c-boron phosphide by DFT-PBE => volumetric mass density 2.953 g/cm^3, mean NN distance 1.969 Å, unit cell dimension a 4.546 Å, P-site bond length averaged over the 4 nearest neighbours 1.969 Å [expt.: density 2.966 g/cm³ (diamond-like), a = 4.538 Å (zincblende, 298 K)]
hexagonal TaN (tantalum mononitride) (P6₃/mmc, hexagonal) by DFT-PBEsol => wavenumber of the lowest-lying optical phonon at the Brillouin zone centre (negative if imaginary) 124.2 cm^-1
monoclinic AlB₅N₆ (Cm, monoclinic) by MACE-MPA-0 (machine-learned potential) => atomic volume 7 Å³ per atom
Co2GeSi (Pmn21) by PET-OMat-S (machine-learned potential) => ΔEf -0.3 eV atom⁻¹
orthorhombic Sb₂GeO₅ (Cmc2₁, orthorhombic) by DFT-PBEsol => hole eff. mass (directional harmonic avg.) 2.274 m₀
cubic WSiO₄ (F4̄3m, cubic) by DFT-PBEsol => density of states within about 0.2 eV of the Fermi energy 0.821 states/eV per atom
rhombohedral In₃ScO₆ (R3̄, rhombohedral) by DFT-PBE => atomic volume 13 Å³ per atom
trigonal ordered Si₁.₅Ge₀.₅C (P3m1, trigonal) by DFT (r2SCAN) => atomic volume 13 Å³ per atom
monoclinic SnSi₂O₆ (C2, monoclinic) by DFT-PBE => atomic volume 15 Å³ per atom
HgCdSeTe (P4/mmm) by DFT (LDA) => C33 120.1 GPa, C44 20.59 GPa, Poisson's ratio (Voigt–Reuss–Hill average) 0.322, longitudinal wave velocity of the polycrystalline aggregate 3.486 km s⁻¹, isotropic aggregate VS 1.786 km s⁻¹, θD from the mean sound velocity 205.2 K
RuO2 (P42/mnm), at 3 GPa by GFN1-xTB (tight binding) => atomic volume 10 Å³ per atom [expt.: RuO2 (P42/mnm) at ambient pressure: volume 10.45 Å³/atom (diffraction)]
orthorhombic Ge₂N₂O (Cmc2₁, orthorhombic), +1.2% uniaxial strain along [001] by PBE+D3 => theoretical direct band gap 2.693 eV
monoclinic GaAlInSc₂N₅ (Cm, monoclinic), -1.5% biaxial strain in the (001) plane by DFT (LDA) => theoretical direct band gap 1.966 eV
SnSi4 (R3m) by PET-OMat-S (machine-learned potential) (remark: without LO-TO splitting) => ω_max(Γ) 474 cm^-1
tetragonal Ti₈Li₃O₁₆ (P4̄m2, tetragonal), +1.5% uniaxial strain along [001] by DFT-PBEsol => density of states within about 0.4 eV of the Fermi energy 0.288 states/eV per atom, ΔE vs. the undeformed cell 0.960 meV/atom, σ (uniaxial, tension positive) 1.986 GPa
rhombohedral Ni₄Ti₃ (R3̄, rhombohedral), +1.12% shear strain between [11-20] and [1-100] by DFT (r2SCAN) => density of states within about 0.4 eV of the Fermi energy 0.786 states/eV per atom, ΔE vs. the undeformed cell 0.215 meV/atom, shear stress 0.471 GPa